Relaxed structures from a DFT study of K on Ga's site in Ga2O3 (R-3c)

They can include metastable forms and reference structures, such as a clean host or a free molecule. Learned potentials proposed many of the starting structures, and made any amorphous part.

A periodic cell (Ga31KO48, charge -2), relaxed in r2SCAN with forces of up to 0.30 eV/Å left:
80
Lattice="-4.9855 -8.6352 0 -9.971 0 0 -4.9855 -2.8784 -8.9624" pbc="T T T"
Ga -14.954 -8.637 -8.677
Ga -9.967 -8.582 -8.672
Ga -12.413 -4.346 -8.673
Ga -7.525 -4.345 -8.672
O -8.754 -9.705 -7.884
O -9.182 -7.011 -7.853
O -11.447 -5.812 -7.855
O -13.989 -4.837 -7.884
O -9.275 -4.448 -7.852
O -7.158 -2.732 -7.884
O -14.074 -10.024 -7.808
O -11.694 -8.771 -7.841
O -16.595 -8.702 -7.809
O -14.192 -7.181 -7.808
O -6.491 -5.745 -7.839
O -11.718 -2.752 -7.84
K -4.982 -2.882 -7.412
Ga -12.473 -7.214 -7.015
Ga -7.454 -7.2 -7.015
Ga -9.978 -2.86 -7.014
Ga -17.477 -10.065 -6.425
Ga -12.454 -10.108 -6.425
Ga -9.968 -5.759 -6.438
Ga -14.928 -5.737 -6.426
O -15.727 -10.204 -5.575
O -13.211 -8.526 -5.575
O -8.218 -8.477 -5.564
O -15.922 -7.184 -5.575
O -10.942 -7.193 -5.598
O -13.196 -5.918 -5.565
O -8.238 -5.887 -5.599
O -10.726 -4.2 -5.599
O -8.491 -2.885 -5.563
O -10.816 -10.137 -5.486
O -5.755 -4.305 -5.486
O -13.335 -2.836 -5.486
Ga -14.953 -8.637 -4.789
Ga -9.977 -8.636 -4.777
Ga -12.457 -4.314 -4.778
Ga -7.473 -4.328 -4.778
Ga -4.983 -2.88 -4.344
Ga -12.465 -7.196 -4.185
Ga -7.473 -7.202 -4.185
Ga -9.965 -2.878 -4.185
O -9.225 -7.314 -3.373
O -11.688 -5.62 -3.374
O -8.989 -4.338 -3.374
O -3.992 -4.294 -3.366
O -6.701 -3.03 -3.364
O -4.253 -1.313 -3.364
O -11.515 -8.609 -3.305
O -6.488 -8.637 -3.348
O -14.2 -7.33 -3.348
O -6.726 -5.672 -3.305
O -11.662 -2.991 -3.305
O -9.215 -1.304 -3.348
Ga -4.957 -5.741 -2.552
Ga -7.474 -1.473 -2.552
Ga -2.517 -1.426 -2.552
Ga -9.968 -5.758 -2.537
Ga -9.999 -8.639 -1.971
Ga -12.447 -4.29 -1.972
Ga -7.457 -4.348 -1.971
Ga -14.954 -8.638 -1.936
O -8.274 -8.767 -1.202
O -13.418 -5.722 -1.202
O -8.212 -2.792 -1.205
O -13.234 -8.765 -1.071
O -10.739 -7.063 -1.132
O -5.733 -7.088 -1.071
O -8.455 -5.775 -1.131
O -5.725 -4.454 -1.121
O -10.71 -4.441 -1.133
O -3.25 -2.74 -1.12
O -5.972 -1.45 -1.12
O -10.937 -1.427 -1.069
Ga -7.523 -7.226 -0.286
Ga -12.462 -7.143 -0.286
Ga -9.919 -2.907 -0.287
Ga -4.982 -2.881 -0.3

A periodic cell (Ga31KO48, atomic moments summing to 1.8 μB), relaxed in r2SCAN with forces of up to 0.15 eV/Å left:
80
Lattice="-4.9855 -8.6352 0 -9.971 0 0 -4.9855 -2.8784 -8.9624" pbc="T T T"
Ga -14.956 -8.638 -8.729
Ga -9.981 -8.541 -8.696
Ga -12.374 -4.36 -8.697
Ga -7.55 -4.366 -8.693
O -8.717 -9.682 -7.867
O -9.181 -7.012 -7.854
O -11.447 -5.812 -7.854
O -13.989 -4.901 -7.864
O -9.27 -4.441 -7.852
O -7.187 -2.695 -7.87
O -14.042 -10.033 -7.802
O -11.692 -8.774 -7.843
O -16.624 -8.725 -7.796
O -14.2 -7.154 -7.795
O -6.487 -5.738 -7.841
O -11.728 -2.751 -7.841
K -4.971 -2.902 -7.497
Ga -12.446 -7.214 -6.988
Ga -7.47 -7.175 -6.99
Ga -9.989 -2.879 -6.989
Ga -17.453 -10.09 -6.351
Ga -12.441 -10.071 -6.356
Ga -14.966 -5.755 -6.351
Ga -9.968 -5.758 -6.427
O -15.708 -10.205 -5.575
O -13.22 -8.511 -5.573
O -8.213 -8.484 -5.568
O -15.933 -7.205 -5.572
O -10.942 -7.192 -5.591
O -13.206 -5.923 -5.566
O -8.238 -5.887 -5.593
O -10.724 -4.199 -5.594
O -8.485 -2.874 -5.57
O -10.77 -10.138 -5.528
O -5.772 -4.273 -5.524
O -13.355 -2.872 -5.522
Ga -14.952 -8.64 -4.765
Ga -9.969 -8.632 -4.774
Ga -12.456 -4.325 -4.775
Ga -7.479 -4.322 -4.776
Ga -4.983 -2.88 -4.343
Ga -12.464 -7.195 -4.173
Ga -7.476 -7.203 -4.173
Ga -9.964 -2.88 -4.175
O -9.222 -7.321 -3.366
O -11.696 -5.62 -3.367
O -8.986 -4.33 -3.371
O -3.995 -4.298 -3.373
O -6.702 -3.023 -3.375
O -4.249 -1.315 -3.372
O -11.514 -8.612 -3.305
O -6.488 -8.637 -3.338
O -14.2 -7.332 -3.337
O -6.725 -5.669 -3.307
O -11.664 -2.989 -3.304
O -9.217 -1.305 -3.338
Ga -9.967 -5.757 -2.572
Ga -4.958 -5.737 -2.562
Ga -7.47 -1.475 -2.563
Ga -2.523 -1.429 -2.561
Ga -14.955 -8.637 -1.953
Ga -9.982 -8.648 -1.98
Ga -12.464 -4.299 -1.981
Ga -7.459 -4.327 -1.983
O -8.26 -8.758 -1.181
O -13.42 -5.737 -1.181
O -8.226 -2.783 -1.184
O -10.722 -7.066 -1.127
O -8.464 -5.754 -1.128
O -10.724 -4.457 -1.127
O -5.728 -4.447 -1.135
O -3.251 -2.742 -1.13
O -5.967 -1.45 -1.131
O -13.256 -8.785 -1.039
O -5.709 -7.092 -1.043
O -10.942 -1.399 -1.038
Ga -12.446 -7.188 -0.344
Ga -7.497 -7.183 -0.342
Ga -9.97 -2.903 -0.345
Ga -4.98 -2.88 -0.311

A periodic cell (Ga31KO48, charge +2), relaxed in r2SCAN with forces of up to 0.32 eV/Å left:
80
Lattice="-4.9855 -8.6352 0 -9.971 0 0 -4.9855 -2.8784 -8.9624" pbc="T T T"
O -18.943 -11.455 -8.937
Ga -10.055 -8.617 -8.777
Ga -12.134 -4.342 -8.687
Ga -7.521 -4.285 -8.657
Ga -14.873 -8.558 -8.581
O -18.844 -10.196 -8.151
O -9.22 -7.124 -7.86
O -6.987 -2.683 -7.905
O -14.046 -10.011 -7.776
O -11.686 -8.757 -7.826
O -16.65 -8.748 -7.798
O -14.205 -6.91 -7.784
O -11.462 -5.804 -7.798
O -6.423 -5.687 -7.769
O -9.249 -4.491 -7.832
O -11.663 -2.758 -7.839
K -4.983 -3.465 -7.124
Ga -12.451 -7.23 -6.974
Ga -7.52 -7.211 -7.01
Ga -9.907 -2.891 -6.972
Ga -12.406 -10.143 -6.433
Ga -9.985 -5.789 -6.386
Ga -17.407 -10.176 -6.316
Ga -15.041 -5.977 -6.149
O -8.305 -8.609 -5.695
O -15.68 -10.273 -5.562
O -13.217 -8.527 -5.601
O -16.038 -7.38 -5.566
O -10.979 -7.219 -5.567
O -8.252 -5.961 -5.589
O -13.233 -5.867 -5.623
O -10.707 -4.229 -5.56
O -10.8 -10.25 -5.471
O -8.453 -2.928 -5.541
O -13.334 -2.894 -5.447
O -5.761 -4.497 -5.244
Ga -14.922 -8.725 -4.791
Ga -10.005 -8.698 -4.81
Ga -7.533 -4.398 -4.691
Ga -12.428 -4.344 -4.724
Ga -4.991 -2.921 -4.251
Ga -7.53 -7.261 -4.161
Ga -12.483 -7.212 -4.169
Ga -9.972 -2.908 -4.158
O -6.554 -8.721 -3.393
O -9.261 -7.358 -3.397
O -14.273 -7.307 -3.434
O -4.287 -1.337 -3.352
O -11.57 -8.621 -3.255
O -11.717 -5.652 -3.342
O -9.012 -4.308 -3.26
O -3.991 -4.306 -3.307
O -6.748 -3.088 -3.286
O -11.66 -3.016 -3.268
O -9.225 -1.306 -3.3
O -6.84 -5.726 -3.249
Ga -5.039 -5.73 -2.608
Ga -7.462 -1.516 -2.635
Ga -9.971 -5.79 -2.527
Ga -2.57 -1.479 -2.544
Ga -15.124 -8.592 -2.067
Ga -9.969 -8.655 -1.996
Ga -12.485 -4.298 -1.973
Ga -7.493 -4.317 -1.891
O -8.259 -8.778 -1.184
O -13.222 -8.403 -1.217
O -5.79 -7.043 -1.161
O -5.943 -1.474 -1.153
O -10.624 -7.065 -1.136
O -13.456 -5.688 -1.125
O -10.767 -4.501 -1.073
O -5.755 -4.42 -1.121
O -3.201 -2.738 -1.08
O -8.471 -5.7 -1.031
O -10.906 -1.4 -1.039
O -8.271 -2.542 -0.949
Ga -10.073 -2.945 -0.357
Ga -7.535 -7.22 -0.286
Ga -12.247 -6.88 -0.332
Ga -4.905 -2.924 -0.291

A periodic cell (Ga31KO48, charge +4), relaxed in r2SCAN with forces of up to 0.39 eV/Å left:
80
Lattice="-4.9855 -8.6352 0 -9.971 0 0 -4.9855 -2.8784 -8.9624" pbc="T T T"
Ga -10.151 -8.371 -8.889
Ga -14.874 -8.671 -8.741
Ga -12.365 -4.318 -8.695
Ga -7.492 -4.351 -8.575
O -17.558 -9.503 -7.996
O -14.182 -7.096 -7.874
O -14.248 -4.403 -7.937
O -14.056 -10.073 -7.808
O -11.666 -8.798 -7.842
O -16.589 -8.479 -7.822
O -9.261 -7.1 -7.846
O -11.505 -5.802 -7.839
O -6.514 -5.821 -7.751
O -9.26 -4.496 -7.797
O -6.963 -2.759 -7.783
K -9.691 -10.715 -7.635
O -11.766 -2.963 -7.541
Ga -12.428 -7.274 -7.011
Ga -9.942 -2.911 -6.978
Ga -7.635 -7.134 -6.892
O -14.902 -4.259 -6.742
Ga -14.947 -6.148 -6.407
Ga -10.071 -5.742 -6.4
Ga -12.439 -10.175 -6.334
Ga -17.388 -10.23 -6.112
O -13.232 -8.565 -5.596
O -8.255 -8.579 -5.609
O -10.973 -7.217 -5.578
O -13.238 -5.985 -5.607
O -8.311 -5.9 -5.555
O -15.663 -10.22 -5.531
O -15.995 -7.29 -5.473
O -10.772 -4.24 -5.46
O -8.511 -2.94 -5.548
O -10.79 -10.199 -5.433
O -13.457 -2.92 -5.426
Ga -10.005 -8.63 -4.75
Ga -12.533 -4.422 -4.752
Ga -14.918 -8.688 -4.686
Ga -7.721 -4.362 -4.619
Ga -12.477 -7.247 -4.218
Ga -7.501 -7.264 -4.104
Ga -10.06 -2.886 -4.117
Ga -4.985 -2.762 -4.149
O -4.123 -4.332 -3.481
O -9.248 -7.332 -3.366
O -6.771 -5.627 -3.414
O -6.754 -3.071 -3.425
O -6.51 -8.668 -3.282
O -14.194 -7.358 -3.31
O -11.791 -5.671 -3.295
O -9.06 -4.296 -3.253
O -11.761 -2.981 -3.275
O -9.245 -1.338 -3.29
O -4.237 -1.268 -3.308
O -11.545 -8.605 -3.248
Ga -5.03 -5.757 -2.667
Ga -10.012 -5.78 -2.57
Ga -7.49 -1.49 -2.583
Ga -2.538 -1.427 -2.446
Ga -12.478 -4.254 -1.955
Ga -15.016 -8.664 -1.914
Ga -9.954 -8.652 -1.946
Ga -7.537 -4.307 -1.886
O -13.551 -5.666 -1.209
O -5.776 -4.313 -1.224
O -8.261 -8.788 -1.099
O -10.693 -7.074 -1.113
O -5.734 -7.042 -1.066
O -8.438 -5.796 -1.118
O -10.75 -4.496 -1.133
O -8.252 -2.71 -1.081
O -3.261 -2.75 -1.073
O -6.001 -1.415 -1.123
O -13.303 -8.76 -1.004
O -10.951 -1.445 -0.988
Ga -12.494 -7.145 -0.945
Ga -10.01 -2.962 -0.346
Ga -4.986 -2.799 -0.281
Ga -7.506 -7.261 -0.237

A periodic cell (Ga31KO48, charge -1, atomic moments summing to 0.9 μB), relaxed in r2SCAN with forces of up to 0.23 eV/Å left:
80
Lattice="-4.9855 -8.6352 0 -9.971 0 0 -4.9855 -2.8784 -8.9624" pbc="T T T"
Ga -14.962 -8.641 -8.702
Ga -9.974 -8.567 -8.675
Ga -12.365 -4.352 -8.704
Ga -7.532 -4.334 -8.668
O -8.77 -9.709 -7.863
O -9.183 -7.004 -7.854
O -11.445 -5.808 -7.854
O -13.962 -4.919 -7.861
O -9.272 -4.433 -7.853
O -7.128 -2.707 -7.876
O -14.059 -10.013 -7.812
O -11.697 -8.759 -7.843
O -16.605 -8.703 -7.809
O -14.191 -7.147 -7.798
O -6.478 -5.737 -7.838
O -11.728 -2.754 -7.841
K -4.937 -2.96 -7.501
Ga -12.447 -7.214 -6.991
Ga -7.465 -7.193 -7.009
Ga -9.981 -2.85 -7.006
Ga -17.48 -10.071 -6.395
Ga -12.436 -10.099 -6.408
Ga -14.967 -5.763 -6.354
Ga -9.963 -5.751 -6.433
O -15.727 -10.206 -5.577
O -13.211 -8.524 -5.576
O -8.217 -8.475 -5.563
O -15.933 -7.206 -5.567
O -10.94 -7.186 -5.591
O -13.206 -5.922 -5.563
O -8.233 -5.885 -5.599
O -10.725 -4.196 -5.599
O -8.49 -2.875 -5.568
O -10.78 -10.145 -5.523
O -5.765 -4.286 -5.508
O -13.347 -2.86 -5.509
Ga -14.95 -8.649 -4.778
Ga -9.974 -8.638 -4.783
Ga -12.455 -4.317 -4.774
Ga -7.48 -4.321 -4.777
Ga -4.982 -2.878 -4.35
Ga -12.464 -7.196 -4.176
Ga -7.478 -7.204 -4.175
Ga -9.969 -2.879 -4.184
O -9.226 -7.317 -3.368
O -11.694 -5.619 -3.37
O -8.99 -4.331 -3.37
O -3.998 -4.296 -3.369
O -6.705 -3.027 -3.371
O -4.252 -1.312 -3.369
O -11.515 -8.614 -3.311
O -6.489 -8.639 -3.341
O -14.2 -7.332 -3.343
O -6.727 -5.668 -3.309
O -11.665 -2.988 -3.302
O -9.219 -1.305 -3.342
Ga -9.969 -5.759 -2.551
Ga -4.961 -5.739 -2.551
Ga -7.474 -1.474 -2.565
Ga -2.524 -1.426 -2.554
Ga -9.992 -8.637 -1.977
Ga -12.462 -4.295 -1.978
Ga -7.458 -4.339 -1.974
Ga -14.957 -8.628 -1.945
O -8.269 -8.762 -1.188
O -13.424 -5.725 -1.19
O -8.225 -2.785 -1.187
O -10.742 -7.065 -1.129
O -5.729 -7.083 -1.063
O -8.463 -5.762 -1.127
O -10.723 -4.453 -1.133
O -5.728 -4.447 -1.125
O -3.239 -2.735 -1.119
O -5.964 -1.456 -1.135
O -13.247 -8.778 -1.046
O -10.931 -1.407 -1.047
Ga -12.467 -7.151 -0.292
Ga -7.515 -7.205 -0.298
Ga -9.967 -2.911 -0.336
Ga -4.969 -2.881 -0.306

A periodic cell (Ga31KO48, charge +1, atomic moments summing to 2.6 μB), relaxed in r2SCAN with forces of up to 0.16 eV/Å left:
80
Lattice="-4.9855 -8.6352 0 -9.971 0 0 -4.9855 -2.8784 -8.9624" pbc="T T T"
Ga -14.951 -8.636 -8.738
Ga -9.995 -8.53 -8.713
Ga -12.354 -4.35 -8.712
Ga -7.56 -4.394 -8.713
O -8.676 -9.679 -7.879
O -9.19 -7.023 -7.854
O -11.455 -5.804 -7.857
O -14.01 -4.907 -7.878
O -9.264 -4.451 -7.855
O -7.22 -2.678 -7.878
O -14.026 -10.071 -7.794
O -11.693 -8.783 -7.837
O -16.646 -8.719 -7.79
O -14.183 -7.12 -7.793
O -6.485 -5.738 -7.837
O -11.728 -2.748 -7.837
K -4.985 -2.873 -7.479
Ga -12.431 -7.212 -6.981
Ga -7.484 -7.162 -6.978
Ga -9.998 -2.906 -6.977
Ga -9.97 -5.761 -6.426
Ga -17.429 -10.096 -6.312
Ga -12.451 -10.054 -6.313
Ga -14.981 -5.765 -6.316
O -15.689 -10.208 -5.573
O -13.23 -8.496 -5.575
O -8.215 -8.491 -5.569
O -15.943 -7.215 -5.571
O -10.946 -7.192 -5.592
O -13.21 -5.915 -5.572
O -8.239 -5.891 -5.593
O -10.722 -4.2 -5.593
O -8.481 -2.877 -5.569
O -10.771 -10.137 -5.526
O -5.773 -4.267 -5.526
O -13.358 -2.874 -5.525
Ga -14.954 -8.639 -4.752
Ga -9.969 -8.629 -4.768
Ga -12.455 -4.323 -4.774
Ga -7.48 -4.325 -4.774
Ga -4.982 -2.879 -4.339
Ga -12.464 -7.187 -4.17
Ga -7.479 -7.205 -4.169
Ga -9.958 -2.882 -4.168
O -9.224 -7.322 -3.366
O -11.695 -5.615 -3.37
O -8.981 -4.333 -3.369
O -3.989 -4.294 -3.376
O -6.701 -3.029 -3.375
O -4.255 -1.311 -3.374
O -11.516 -8.604 -3.295
O -6.484 -8.636 -3.337
O -14.198 -7.333 -3.336
O -6.727 -5.674 -3.294
O -11.657 -2.987 -3.294
O -9.216 -1.303 -3.335
Ga -9.967 -5.756 -2.584
Ga -4.951 -5.733 -2.578
Ga -7.466 -1.48 -2.575
Ga -2.529 -1.426 -2.576
Ga -14.952 -8.639 -1.96
Ga -9.977 -8.648 -1.983
Ga -12.467 -4.304 -1.988
Ga -7.459 -4.322 -1.986
O -8.253 -8.759 -1.182
O -13.42 -5.744 -1.179
O -8.231 -2.779 -1.179
O -10.708 -7.066 -1.118
O -8.466 -5.747 -1.119
O -10.729 -4.466 -1.123
O -5.726 -4.45 -1.138
O -3.254 -2.744 -1.135
O -5.967 -1.45 -1.134
O -13.264 -8.796 -1.029
O -5.69 -7.101 -1.028
O -10.948 -1.384 -1.026
Ga -12.432 -7.211 -0.388
Ga -7.477 -7.169 -0.389
Ga -9.996 -2.9 -0.387
Ga -4.983 -2.882 -0.313

A periodic cell (Ga31KO48, charge +3, atomic moments summing to 0.9 μB), relaxed in r2SCAN with forces of up to 0.20 eV/Å left:
80
Lattice="-4.9855 -8.6352 0 -9.971 0 0 -4.9855 -2.8784 -8.9624" pbc="T T T"
Ga -10.063 -8.387 -8.866
Ga -14.918 -8.687 -8.733
Ga -12.338 -4.296 -8.66
Ga -7.494 -4.336 -8.583
O -17.896 -9.387 -7.956
O -14.192 -7.152 -7.854
O -14.174 -4.54 -7.85
O -14.064 -10.04 -7.799
O -11.61 -8.795 -7.844
O -16.712 -8.541 -7.773
O -9.259 -7.034 -7.839
O -11.512 -5.795 -7.832
O -6.498 -5.793 -7.776
O -9.264 -4.477 -7.818
O -6.995 -2.746 -7.793
K -9.734 -10.854 -7.692
O -11.704 -2.822 -7.713
Ga -12.405 -7.294 -7.009
Ga -9.956 -2.89 -7.006
Ga -7.612 -7.085 -6.893
O -14.881 -4.286 -6.661
Ga -14.91 -6.177 -6.409
Ga -10.059 -5.733 -6.414
Ga -12.436 -10.191 -6.348
Ga -17.391 -10.189 -6.194
O -13.208 -8.576 -5.596
O -8.25 -8.543 -5.56
O -10.956 -7.216 -5.582
O -13.213 -6.001 -5.596
O -8.293 -5.871 -5.558
O -15.68 -10.219 -5.532
O -15.997 -7.289 -5.492
O -10.764 -4.215 -5.513
O -13.425 -2.896 -5.457
O -8.509 -2.936 -5.541
O -10.775 -10.216 -5.448
Ga -10.002 -8.633 -4.755
Ga -12.512 -4.403 -4.765
Ga -14.913 -8.691 -4.704
Ga -7.713 -4.351 -4.588
Ga -12.47 -7.242 -4.206
Ga -4.965 -2.755 -4.163
Ga -7.513 -7.272 -4.103
Ga -10.062 -2.884 -4.142
O -4.12 -4.332 -3.497
O -9.26 -7.319 -3.351
O -6.77 -5.638 -3.4
O -6.742 -3.073 -3.405
O -6.508 -8.668 -3.29
O -11.534 -8.619 -3.266
O -14.208 -7.366 -3.348
O -11.771 -5.645 -3.334
O -11.751 -2.999 -3.276
O -9.241 -1.341 -3.302
O -4.23 -1.271 -3.301
O -9.066 -4.293 -3.248
Ga -5.018 -5.765 -2.657
Ga -10.022 -5.771 -2.557
Ga -7.493 -1.489 -2.561
Ga -2.519 -1.434 -2.441
Ga -9.959 -8.652 -1.955
Ga -12.48 -4.273 -1.97
Ga -15.02 -8.659 -1.941
Ga -7.531 -4.312 -1.851
O -13.526 -5.702 -1.249
O -5.763 -4.339 -1.202
O -8.268 -8.778 -1.113
O -10.723 -7.067 -1.113
O -5.726 -7.05 -1.072
O -8.449 -5.795 -1.105
O -10.76 -4.501 -1.104
O -3.257 -2.757 -1.084
O -8.261 -2.721 -1.059
O -6.006 -1.43 -1.133
O -13.315 -8.785 -1.025
O -10.959 -1.436 -1.011
Ga -12.491 -7.197 -0.74
Ga -10.03 -2.943 -0.33
Ga -4.976 -2.8 -0.286
Ga -7.506 -7.252 -0.223

A periodic cell (Ga75KO114, charge -2), relaxed in r2SCAN:
190
Lattice="7.4783 10.0743 4.4812 12.4638 -1.4392 -4.4812 -4.9855 11.5135 -4.4812" pbc="T T T"
O 8.435 8.097 -7.882
O 5.287 10.235 -7.882
O 8.711 11.891 -7.882
K 7.478 10.074 -7.443
Ga 7.492 7.221 -6.416
Ga 5 11.488 -6.415
Ga 9.941 11.513 -6.415
O 9.229 4.419 -5.586
O 11.49 5.749 -5.611
O 6.494 5.752 -5.599
O 9.237 7.032 -5.573
O 4.214 7.059 -5.597
O 1.725 8.762 -5.611
O 11.72 8.755 -5.597
O 3.964 10.071 -5.573
O 1.704 11.384 -5.586
O 11.712 11.384 -5.599
O 4.226 13.086 -5.6
O 9.232 13.119 -5.573
O 6.498 14.408 -5.596
O 11.499 14.419 -5.586
O 9.217 15.712 -5.611
O 6.702 8.66 -5.483
O 9.09 10.11 -5.483
O 6.641 11.453 -5.483
Ga 7.485 4.326 -4.787
Ga 12.468 4.338 -4.78
Ga 0.014 8.62 -4.78
Ga 4.982 8.627 -4.764
Ga 9.979 8.636 -4.765
Ga 2.496 12.941 -4.787
Ga 7.473 12.959 -4.764
Ga 12.451 12.955 -4.787
Ga 9.95 17.265 -4.78
Ga 7.477 10.074 -4.337
Ga 12.458 1.498 -4.188
Ga 4.991 5.755 -4.194
Ga 9.97 5.756 -4.19
Ga -2.44 10.049 -4.188
Ga 2.491 10.075 -4.189
Ga 12.462 10.081 -4.194
Ga 4.98 14.387 -4.194
Ga 9.971 14.393 -4.19
Ga 12.414 18.676 -4.188
O 10.729 1.315 -3.356
O 8.228 3.031 -3.365
O 13.23 3.079 -3.372
O 5.966 4.314 -3.367
O 10.946 4.32 -3.361
O 3.25 5.629 -3.37
O 8.229 5.636 -3.359
O 13.219 5.653 -3.37
O 0.778 7.313 -3.37
O 10.731 7.32 -3.357
O -1.457 8.59 -3.372
O 3.465 8.633 -3.357
O 13.441 8.635 -3.371
O 0.76 9.948 -3.361
O -1.734 11.638 -3.356
O 3.258 11.642 -3.359
O 13.222 11.645 -3.367
O 1.002 12.945 -3.365
O 10.945 12.944 -3.359
O 13.202 14.247 -3.365
O 3.245 14.264 -3.367
O 8.236 14.269 -3.357
O 5.742 15.958 -3.371
O 10.726 15.955 -3.361
O 8.436 17.257 -3.37
O 13.438 17.27 -3.356
O 10.659 18.554 -3.371
O 8.32 0.102 -3.325
O 5.714 7.294 -3.311
O 8.467 8.649 -3.344
O 5.749 9.93 -3.344
O 10.767 9.937 -3.311
O 8.217 11.644 -3.344
O 5.952 12.991 -3.311
O -1.58 14.33 -3.325
O 15.692 15.79 -3.324
Ga 14.974 2.863 -2.551
Ga -2.516 7.188 -2.55
Ga 7.476 7.219 -2.554
Ga 5.005 11.503 -2.554
Ga 9.951 11.501 -2.554
Ga 9.975 20.172 -2.55
Ga 4.973 2.891 -2.534
Ga 9.967 2.871 -2.534
Ga 2.501 7.198 -2.536
Ga 12.457 7.202 -2.536
Ga -0.005 11.52 -2.534
Ga 14.95 11.497 -2.534
Ga 2.509 15.834 -2.534
Ga 7.475 15.822 -2.536
Ga 12.47 15.832 -2.534
Ga 2.507 4.343 -1.971
Ga 7.479 4.331 -1.957
Ga 12.466 4.321 -1.955
Ga 0 8.63 -1.955
Ga 4.995 8.641 -1.951
Ga 9.96 8.641 -1.951
Ga 14.926 8.635 -1.971
Ga 2.503 12.944 -1.957
Ga 7.478 12.941 -1.951
Ga 12.45 12.947 -1.957
Ga 4.999 17.244 -1.971
Ga 9.965 17.272 -1.955
Ga 4.97 0.006 -1.949
Ga 17.45 12.937 -1.949
Ga 0.012 17.279 -1.948
O 1.53 2.918 -1.205
O 16.649 8.502 -1.204
O 4.253 18.802 -1.205
O 4.232 1.582 -1.121
O 6.506 2.881 -1.127
O -0.751 4.195 -1.121
O 4.244 4.21 -1.143
O 9.212 4.192 -1.127
O 1.743 5.899 -1.128
O 6.726 5.893 -1.119
O 11.705 5.883 -1.132
O 16.683 5.888 -1.121
O 4.005 7.205 -1.115
O 8.99 7.199 -1.119
O 13.96 7.195 -1.128
O 1.734 8.508 -1.131
O 6.724 8.504 -1.106
O 11.698 8.501 -1.116
O 4.231 10.202 -1.119
O 9.214 10.206 -1.106
O 14.172 10.206 -1.143
O 1.517 11.513 -1.127
O 6.495 11.512 -1.106
O 11.474 11.514 -1.119
O 16.455 11.509 -1.121
O 4.232 12.816 -1.119
O 9.211 12.822 -1.119
O 14.193 12.83 -1.127
O 1.733 14.512 -1.127
O 6.729 14.516 -1.116
O 11.704 14.517 -1.127
O 4.016 15.806 -1.143
O 8.992 15.831 -1.131
O 1.746 17.131 -1.121
O 6.729 17.128 -1.128
O 6.5 20.139 -1.12
Ga 2.509 1.504 -0.288
Ga 4.989 5.771 -0.297
Ga 9.972 5.76 -0.307
Ga 2.494 10.071 -0.307
Ga 7.478 10.074 -0.29
Ga 12.448 10.071 -0.298
Ga 17.384 10.056 -0.288
Ga 4.995 14.38 -0.297
Ga 9.967 14.391 -0.307
Ga 2.54 18.662 -0.289
Ga 5.046 2.901 0.291
Ga 2.492 7.195 0.291
Ga 7.481 7.195 0.292
Ga 12.464 7.197 0.29
Ga 4.982 11.511 0.291
Ga 9.969 11.517 0.292
Ga 14.905 11.555 0.292
Ga 2.481 15.767 0.291
Ga 7.476 15.831 0.291
O 5.777 4.48 1.11
O 8.463 5.747 1.098
O 3.485 5.766 1.119
O 5.745 7.087 1.133
O 10.737 7.063 1.096
O 3.24 8.758 1.096
O 8.228 8.766 1.127
O 13.205 8.771 1.119
O 5.97 10.078 1.127
O 10.93 10.068 1.132
O 3.238 11.384 1.099
O 8.235 11.378 1.127
O 13.172 11.399 1.11
O 5.757 13.068 1.132
O 10.732 13.091 1.099
O 3.482 14.344 1.11
O 8.456 14.402 1.096
O 5.743 15.686 1.119
Ga 9.961 8.613 1.949
Ga 4.971 8.654 1.949
Ga 7.501 12.955 1.949
Ga 7.477 10.074 2.553
O 6.508 8.642 3.41
O 9.203 9.95 3.411
O 6.722 11.63 3.41
